crystal	space group	method	remark	V/N [Å3/atom]	experiment
B2 GdAl	Pm-3m	PBEsol	-	23.0	-
intermetallic FeCo6Ni2	C2/m	r²SCAN	-	10.8	-
Pd2Ge2SeS	P21	PBEsol	-	17.5	-
PbZnSe2 (lead zinc selenide)	P63mc	r2SCAN+rVV10	-	26.9	-
MnNi5	Cmmm	SevenNet-l3i5 (machine-learned potential)	-	11.0	-
intermetallic NiCu3	Pm-3m	PBEsol	-	11.1	-
α-V2O5	Pmmn	HSE06	doubtful: it relaxed to a cell whose proportions differ from the given one's by over 8%	13.8	volume = 12.65 Å³/atom (diffraction)
intermetallic SmCuPb	Cmc21	MACE-MPA-0 (machine-learned potential)	-	23.8	-
AuHgS (gold mercury sulfide)	C2/m	r²SCAN	-	25.0	-
intermetallic Ta3NbGa2	Amm2	N12	-	16.8	-
intermetallic Ta2Ti2Cu3	P3m1	HSEsol	-	14.5	-
Ag3Te2 (silver telluride)	P-421m	PBEsol	-	25.0	-
Cd2TeSe	Pmc21	SevenNet-l3i5 (machine-learned potential)	-	33.1	-
PbGe4S2Te3	Cm	PBEsol	-	24.7	-
intermetallic La3AgAu	Cmcm	r2SCAN+D3(BJ)-ATM	-	28.4	-
aragonite CaCO3	-	HSE06	-	11.4	volume = 12.52 Å³/atom (diffraction)
Sn2Al2Si2O11	P-1	r2SCAN+D3(BJ)	-	13.9	-
Cd4MnS4Se	I-4	r²SCAN	-	25.2	-
AlPtW4MoTi	Pm	PBEsol	-	15.3	-
rutile TiO2	-	PBEsol	-	10.3	volume = 10.39 Å³/atom (diffraction)
intermetallic CrMnNi4	Amm2	PBEsol	doubtful	10.5	-
Ta4Se3S5	Cm	HSE06+D3(BJ)	-	19.4	-
intermetallic AuCu4	Immm	r2SCAN+D4	-	12.6	-
NbO (niobium oxide)	Pm-3m	CHGNet 0.3.0 (machine-learned potential)	-	12.9	volume = 12.44 Å³/atom (diffraction)
Y2OS2	P21/c	SevenNet-0 (machine-learned potential)	-	19.6	volume = 19.20 Å³/atom (293 K, diffraction)
intermetallic MgLaCu2Al	I-4m2	PET-OMat-S (machine-learned potential)	-	20.0	-
intermetallic LaAuCu2	R3m	r²SCAN	-	20.2	-
Pt2NiSi4 (platinum nickel silicide)	R-3m	PET-OMat-S (machine-learned potential)	-	15.2	-
Zn4Ba8N4SbAs2P	Cm	PET-OMat-S (machine-learned potential)	-	27.4	-
Zr3AlN (zirconium aluminum nitride)	Cmcm	r²SCAN	-	17.5	-
MgZrNi2Bi2	I-42d	PBEsol	-	19.7	-
intermetallic BaMg2PtAg	Fmm2	PBEsol	-	23.8	-